First-principles data

The (010) surface of Ca2NiSi3 (Fmmm) (no spin) was studied in r²SCAN, where its WF equals 1.9 eV.

Within r²SCAN, Al1 C1 Fe2 (P6₃/mmc) is found to have a bulk elastic modulus of 186 GPa.

Au1 K1 O2 (Pmna) was studied in HSE, where its calculated smallest direct band-gap energy Eg,dir equals 2.78 eV.

Ca1 Cr2 S4 (Pnma) was studied in r²SCAN, where its calculated density equals 3.60 g/cm³, its energy relative to competing phases equals -7 meV/atom and its atomisation energy per atom equals 4.44 eV per atom.

Within r2SCAN+rVV10, HgGaTe2I (Cm) is found to have a bulk elastic modulus of 22 GPa.

Within HSE, Ca1 Cu3 O4 (Pm3̄n) is found to have a ΔEf of -1.3 eV per atom.

Mn23 Ni7 O40 (C2) was studied in r2SCAN+U, where its volume equals 11 Å³/atom.

VPO₄·2H₂O (P2₁/c) was studied in r2SCAN+U, where its calculated smallest direct band-gap energy Eg,dir equals 1.44 eV.

Within r²SCAN, Al2 Mo1 O5 (P2₁/c) is found to have a calculated Eg of 0.0 eV.

As2 Ni3 Zn1 (P6/mmm) was studied in r²SCAN, where its volume equals 14 Å³/atom.

Within r2SCAN+rVV10, Mg2(CH2O2N)(BO3) (Ama2) is found to have a bulk elastic modulus of 45 GPa.

Within r²SCAN, Sr2MgAlN3 (P212121) is found to have a calculated density of 4.32 g/cm³, an energy relative to competing phases of 204 meV/atom and an atomisation energy per atom of 4.21 eV per atom.

Within r²SCAN, Co1 Si2 Y4 (P6̄) is found to have a calculated density of 4.81 g/cm³, an energy relative to competing phases of 33 meV/atom, an atomisation energy per atom of 4.96 eV per atom and a DOS(EF) of 0.66 per eV per atom.

CdZn4Te5 (I-4m2) was studied in r²SCAN, where its ΔEf equals -0.6 eV per atom.

A-type Y2O3 (P-3m1) was studied in r²SCAN, where its volume equals 14 Å³/atom. Experiment gives Y2O3 (Ia-3) a volume of 14.81 Å³/atom (diffraction).

Within r²SCAN, Mg3 Sn1 (Pm3̄m) is found to have a modulus of elasticity in shear of 28 GPa and a Young's modulus E of 71 GPa.